[PBE] orthorhombic HoCoO₃: a-axis lattice constant = 5.498 Å, lattice parameter b = 7.377 Å, lattice parameter c = 5.127 Å [measured: a = 5.416, b = 7.375, c = 5.144 Å (diffraction, on the paper's own axes)]
[r²SCANh] monoclinic NbF₅ [C2/m]: calculated smallest direct gap = 6.68 eV
[PBEsol] orthorhombic BaI₂ [Pnma]: a-axis lattice constant = 8.764 Å, lattice parameter c = 10.574 Å [measured: a = 8.922, b = 5.304, c = 10.695 Å (quoted from Brackett et al., on the paper's own axes)]
[PBE0] hcp Y [P63/mmc]: a-axis lattice constant = 3.652 Å, lattice parameter c = 5.881 Å [measured: a = 3.648, c = 5.732 Å (literature value to which the La-Y film series was scaled)]